With PBEsol, we obtain for Br₃Cs₂I₃Te [R3m, no. 160] a cell length a of 8.032 Å, a cell length c of 19.37 Å, a density of 4.668 g/cm³ and an average distance from each atom to its closest neighbor of 3.065 Å. Calculations on a 2D sheet of Ga₅InTe₆ (biaxial strain ε∥ = -2.4%) with PBE0@PBE yield an electron affinity (EA) of 2.86 eV. With RPBE, we obtain for cementite (Fe3C) [Pnma] (-1% uniaxial strain along [001]) a N(E) within ~0.4 eV of EF of 0.820 states/eV per atom, a spin polarization around the Fermi energy of -24.65 % and a largest single-site spin moment (m_max) of 2.031 μB. Calculations on As₅Ga₃In₂ [C2, no. 5] with SevenNet-l3i5 (machine-learned potential) yield a bulk modulus B of 53 GPa. With GW (G₀W₀@PBE), we obtain for wurtzite BN ((112̄0) plane strained biaxially by -1.6%) a theoretical lowest direct band-gap energy E_dir of 10.30 eV. In the lab, BN (hexagonal (h-BN), P63/mmc) shows a smallest direct gap of 6.4 eV (film, 300 K, photocurrent spectroscopy). With r2SCAN, we obtain for La₂MoO₆ [P3̄1m, no. 162] a theoretical Eg of 2.02 eV. When La2MoO6 (I-42m) is measured, the band gap is 3.65 eV (powder, absorption edge from reflection spectrum). With Tersoff (force field), we obtain for Ge₃Si [R3m, no. 160] ((101̄0) plane strained biaxially by -1%) a V/N of 21.6 A^3/atom. With PBE, we obtain for ZrTiSi2 [Pmn21] (+2.4% biaxial strain in the (001) plane) a cell length a of 3.818 Å, a unit-cell edge length b of 6.932 Å, a cell length c of 5.119 Å, a density of 4.786 g/cm³, an average distance from each atom to its closest neighbor of 2.572 Å and a shortest Si–neighbor distance in the first coordination shell of 2.479 Å.